According to r2SCAN+D3(BJ), monoclinic HfTaTe₄ in #10 has a formation energy from the elements of -0.7 eV per atom. According to DFT (r2SCAN), a (001)-oriented surface of monoclinic TiGeSi in #15 (thickness t = 10.9 Å) has a DOS near E_F (about ±0.2 eV) of 0.615 states/eV per atom. At the EAM (force field) level, tetragonal Fe₂CoPd in #123 shows an average volume per atom of 12 Å3/atom. At the vdW-DF-cx level, a neutral germanium monovacancy in trigonal Pt₆Ge₂Si in #157 (pure-element reservoirs, 27-atom supercell) (remark: doubtful: it includes the strain energy of another functional's geometry) shows a ΔE_f of 2.2 eV. According to DFT (PBE), a nanosheet of SnPtSe₃S has a mean distance to the closest neighbouring atom of 2.522 Å, a vertical distance between the top and bottom atoms of 3.073 Å, a cell parameter a of 7.518 Å, a unit-cell parameter b of 12.99 Å, an avg. distance from S to its 3 NNs of 2.486 Å and an avg. distance from Se to its 3 NNs of 2.638 Å. According to PBEsol+D3, substitutional aluminum on the silicon site in monoclinic Mg₂GeSiN₄ in #4 (1 in every 4 substituted) (remark: doubtful: the moment doesn't fit the electron count, so bands are partly filled on this k-mesh) has a total spin magnetic moment of the cell of 0.870 μ_B and a highest spin magnetic moment among all atomic sites of 0.144 μ_B. At the PET-MAD-S 1.6 (machine-learned potential) level, a (001)-oriented surface of pyrite iridium ditelluride (thickness t = 9.8 Å) shows a surface energy of 0.3 J m-2. According to DFT (PBEsol), tetragonal LaNiBP in #129 has an average volume per atom of 16 Å3/atom. According to PBE0, substitutional arsenic on the sulfur site (next to 3 Hf) in trigonal HfSnS₄ in #164 (1 in every 16 substituted) (remark: doubtful) has a total spin magnetic moment of the cell of 0.012 μ_B and a highest spin magnetic moment among all atomic sites of 0.002 μ_B. According to PET-MAD-S 1.6 (machine-learned potential), the (110) surface of SnSeS in Imma (5.3 Å film) has a surface energy of 0.3 J m-2. At the B3LYP level, a (010)-oriented surface of orthorhombic barium zinc fluoride in #36 (thickness t = 14.6 Å) shows an EA of 1.7 eV. According to PET-OMat-S (machine-learned potential), tetragonal RuCuAl₄ in #97 has a frequency of the lowest Γ-point optical mode (negative values denote imaginary frequencies) of 101.7 1/cm. At the DFT (PBEsol) level, a sheet of SnPt2S2Se4 shows an ionisation energy of 6.0 eV. According to PET-OMAD-S (machine-learned potential), triclinic SnPbGe₂Bi₄Te₁₀ in #1 has a polycrystalline shear modulus in the Voigt-Reuss-Hill approximation of 16.45 GPa, a Young's modulus (Voigt–Reuss–Hill average) of 41.83 GPa, a maximum zone-centre phonon frequency ω_max of the modelled cell of 150.6 1/cm, a mixing energy relative to SnGeBi₂Te₅ and PbGeBi₂Te₅ in the P1 structure of 0.400 meV per atom, a polycrystalline Poisson's ratio ν (Hill average) of 0.271 and a longitudinal sound velocity v_l (polycrystalline) of 2.677 km/s. According to SevenNet-0 (machine-learned potential), rhombohedral cesium magnesium bromide in #166 has a bulk modulus B_0 of 16 GPa. At the DFT (PBE) level, a (001)-oriented surface of rock-salt strontium telluride (thickness t = 13.4 Å) shows an EA of 2.6 eV. Experiment gives SrTe (Fm-3m) an electron affinity of 2.4 eV (temperature dependence of conductivity and thermionic emission). According to EAM (force field), AgW3 in Fm-3m (remark: doubtful: the cell is unstable against strain in DFT) has a polycrystalline shear modulus in the Voigt-Reuss-Hill approximation of 109.7 GPa, a Young's modulus (Voigt–Reuss–Hill average) of 291.3 GPa, a polycrystalline Poisson's ratio ν (Hill average) of 0.328, a longitudinal sound velocity v_l (polycrystalline) of 5.106 km/s, a transverse elastic wave velocity in the polycrystal of 2.582 km/s and a Debye temperature from elastic constants of 337.5 K. At the DFT (PBEsol) level, substitutional gallium on the germanium site in monoclinic sodium germanate in #8 (1 in every 6 substituted) shows a cell parameter a of 6.304 Å, a unit-cell parameter b of 10.81 Å, a c-axis lattice parameter of 4.935 Å, an average bond length at the dopant site (4 nearest neighbors) of 1.846 Å and a lattice volume change on a per-atom basis of 0.727 %. At the PBE+rVV10L level, substitutional tantalum on the molybdenum site in orthorhombic TiMoSi in #46 (x_Ta = 25%) shows a DOS near E_F (about ±0.4 eV) of 0.731 states/eV per atom. At the revTPSS level, triclinic HfZrTi₆O₁₆ in #1 (remark: doubtful) shows an orientationally averaged effective hole mass (harmonic average) of 2.989 m_e. At the DFT-LDA level, a neutral chlorine monovacancy (site 3 of 4) in monoclinic HfTiCl₈ in #3 (pure-element reservoirs, 30-atom supercell) (remark: doubtful: it includes the strain energy of another functional's geometry) shows a ΔE_f of 3.0 eV. At the PET-OMat-S (machine-learned potential) level, the (110) surface of CaMgGe in F-43m (9.6 Å film) shows a surface energy of 0.7 J m-2. At the PET-MAD-S 1.6 (machine-learned potential) level, Si3CGe2 in Imm2 shows an average volume per atom of 17 Å3/atom. According to DFT (PBE), ThCr2Si2-type BaPd₂As₂ has an average volume per atom of 22 Å3/atom.